Simulation summary

With r²SCAN0, we obtain for CsCl-type thallous bromide an isotropic shear modulus of 10.2 GPa, an isotropic Young's modulus of 26.9 GPa, an isotropic Poisson's ratio of 0.315, an elastic constant C11 of 42.3 GPa, an elastic constant C12 of 15.2 GPa and an elastic constant C13 of 15.2 GPa. Measurements on it find a shear modulus of 8.96 GPa (CsCl type, single crystal, 298 K, Hill average of single-crystal constants, ultrasonic pulse), a Young's modulus of 23 GPa, a Poisson's ratio of 0.33, a C11 of 37.8 GPa (cubic, single crystal, 293 K) and a C12 of 14.58 GPa (cubic, single crystal, 298 K).

Calculations on tetragonal germanium oxide with PBE+D3 yield an isotropic shear modulus of 127 GPa, an isotropic Young's modulus of 319 GPa, an isotropic Poisson's ratio of 0.255, an elastic constant C11 of 274 GPa, an elastic constant C12 of 163 GPa and an elastic constant C13 of 157 GPa. Experiment gives GeO2 (P42/mnm) a shear modulus of 150 GPa (tetragonal, isotropic average), a Young's modulus of 378 GPa (tetragonal, isotropic average), a Poisson's ratio of 0.26 (tetragonal, isotropic average), a C11 of 337.2 GPa (rutile structure, 298 K), a C12 of 188.2 GPa (rutile structure, 298 K) and a C13 of 187.4 GPa (single crystal, ultrasonics).

With optB88-vdW, we obtain for rock-salt rubidium iodide (Fm-3m) an isotropic shear modulus of 5.76 GPa, an isotropic Young's modulus of 15.0 GPa, an isotropic Poisson's ratio of 0.301, an elastic constant C11 of 32.9 GPa, an elastic constant C12 of 2.3 GPa and an elastic constant C13 of 2.3 GPa. In the lab, it shows a shear modulus of 5.03 GPa, a Young's modulus of 13.04 GPa (NaCl structure, polycrystal, 298 K, Voigt-Reuss-Hill average of single-crystal constants, from single-crystal elastic constants), a Poisson's ratio of 0.303 (isotropic average of measured elastic constants), a C11 of 25.56 GPa (cubic, single crystal, 300 K) and a C12 of 3.4 GPa.

Calculations on α-yttrium with SCAN yield an isotropic shear modulus of 27.4 GPa, an isotropic Young's modulus of 67.0 GPa, an isotropic Poisson's ratio of 0.224, an elastic constant C11 of 81.5 GPa, an elastic constant C12 of 29.1 GPa and an elastic constant C13 of 16.3 GPa. In experiments on it, the shear modulus is 25.8 GPa (hcp), the Young's modulus is 65 GPa, the Poisson's ratio is 0.258 (hcp), the C11 is 77.9 GPa (hexagonal, single crystal, 298 K, adiabatic), the C12 is 28.5 GPa (single crystal, 300 K) and the C13 is 20 GPa (α, single crystal).

Calculations on CaGeO3 perovskite (Pnma) with vdW-DF2 yield an isotropic shear modulus of 88.5 GPa, an isotropic Young's modulus of 220 GPa, an isotropic Poisson's ratio of 0.243, an elastic constant C11 of 249 GPa, an elastic constant C12 of 88.2 GPa and an elastic constant C13 of 81.6 GPa. As measured, CaGeO3 (Pnma) has a shear modulus of 109.5 GPa (ultrasonic interferometry with synchrotron X-rays).

Calculations on 211 MAX phase Ti2AlC with r²SCANh yield an isotropic shear modulus of 128 GPa, an isotropic Young's modulus of 299 GPa, an isotropic Poisson's ratio of 0.171, an elastic constant C11 of 336 GPa, an elastic constant C12 of 71.8 GPa and an elastic constant C13 of 61.2 GPa. Experiment gives it a shear modulus of 118 GPa (polycrystal, ultrasonic speeds of sound), a Young's modulus of 277 GPa (polycrystal, ultrasonic speeds of sound) and a Poisson's ratio of 0.19 (polycrystal, ultrasonic speeds of sound).

Calculations on CoP3 (Im-3) with LAK yield an isotropic shear modulus of 122 GPa, an isotropic Young's modulus of 278 GPa, an isotropic Poisson's ratio of 0.139, an elastic constant C11 of 296 GPa, an elastic constant C12 of 44.2 GPa and an elastic constant C13 of 44.2 GPa.

Calculations on C16 copper dialuminide with r²SCAN yield an isotropic shear modulus of 44.3 GPa, an isotropic Young's modulus of 118 GPa, an isotropic Poisson's ratio of 0.329, an elastic constant C11 of 199 GPa, an elastic constant C12 of 75.7 GPa and an elastic constant C13 of 65.8 GPa. When it is measured, the shear modulus is 41.4 GPa (4.2 K, ultrasonic pulse-echo), the Young's modulus is 103 GPa and the Poisson's ratio is 0.34.

With GGA-PBEsol, we obtain for TiP-type molybdenum monocarbide an isotropic shear modulus of 145 GPa, an isotropic Young's modulus of 384 GPa, an isotropic Poisson's ratio of 0.321, an elastic constant C11 of 535 GPa, an elastic constant C12 of 174 GPa and an elastic constant C13 of 337 GPa. As measured, MoC (hexagonal) has a Poisson's ratio of 0.204.

With SCAN, we obtain for tetragonal thallium indium diselenide (I4/mcm) an isotropic shear modulus of 13.9 GPa, an isotropic Young's modulus of 35.9 GPa, an isotropic Poisson's ratio of 0.292, an elastic constant C11 of 43.4 GPa, an elastic constant C12 of 18.0 GPa and an elastic constant C13 of 15.8 GPa. As measured, TlInSe2 (I4/mcm) has a C11 of 42.11 GPa (single crystal, ultrasonic pulse-echo overlap), a C12 of 12.59 GPa (single crystal, ultrasonic pulse-echo overlap) and a C13 of 8.93 GPa (single crystal, ultrasonic pulse-echo overlap).

Calculations on CuMnO2 (C2/m) with r²SCAN yield an isotropic shear modulus of 45.1 GPa, an isotropic Young's modulus of 121 GPa, an isotropic Poisson's ratio of 0.344, an elastic constant C11 of 129 GPa, an elastic constant C12 of 59.8 GPa and an elastic constant C13 of 91.0 GPa.

Calculations on alpha-As2Te3 (C2/m) with MS2 yield an isotropic shear modulus of 19.4 GPa, an isotropic Young's modulus of 45.5 GPa, an isotropic Poisson's ratio of 0.173, an elastic constant C11 of 30.5 GPa, an elastic constant C12 of 7.4 GPa and an elastic constant C13 of 5.4 GPa.

Calculations on colquiriite-type lithium strontium aluminum fluoride with r²SCAN0 yield an isotropic shear modulus of 33.3 GPa, an isotropic Young's modulus of 85.9 GPa, an isotropic Poisson's ratio of 0.289, an elastic constant C11 of 109 GPa, an elastic constant C12 of 41.2 GPa and an elastic constant C13 of 50.2 GPa. Measurements on LiSrAlF6 (P-31c) find a Young's modulus of 109 GPa (trigonal, 300 K).

Calculations on cubic boron arsenide (F-43m) with revPBE+D3 yield an isotropic shear modulus of 134 GPa, an isotropic Young's modulus of 307 GPa, an isotropic Poisson's ratio of 0.141, an elastic constant C11 of 282 GPa, an elastic constant C12 of 72.3 GPa and an elastic constant C13 of 72.3 GPa. Experiment gives it a shear modulus of 128 GPa (zincblende, single crystal, averaged), a Young's modulus of 388 GPa (cubic, single crystal), a Poisson's ratio of 0.22 (cubic), a C11 of 285 GPa (zinc blende, single crystal, surface acoustic waves and picosecond ultrasonics) and a C12 of 79.5 GPa (cubic, single crystal, 298 K).

With BEEF-vdW, we obtain for YNi2B2C (I4/mmm) an isotropic shear modulus of 71.7 GPa, an isotropic Young's modulus of 190 GPa, an isotropic Poisson's ratio of 0.323, an elastic constant C11 of 269 GPa, an elastic constant C12 of 133 GPa and an elastic constant C13 of 136 GPa. Experiment gives it a C11 of 294 GPa (single crystal, 300 K, resonant ultrasound spectroscopy), a C12 of 157 GPa (single crystal, 300 K, resonant ultrasound spectroscopy) and a C13 of 125 GPa (single crystal, 300 K, resonant ultrasound spectroscopy).

Calculations on NaCl-type cesium hydride with RPBE yield an isotropic shear modulus of 5.78 GPa, an isotropic Young's modulus of 13.8 GPa, an isotropic Poisson's ratio of 0.190, an elastic constant C11 of 14.9 GPa, an elastic constant C12 of 3.6 GPa and an elastic constant C13 of 3.6 GPa.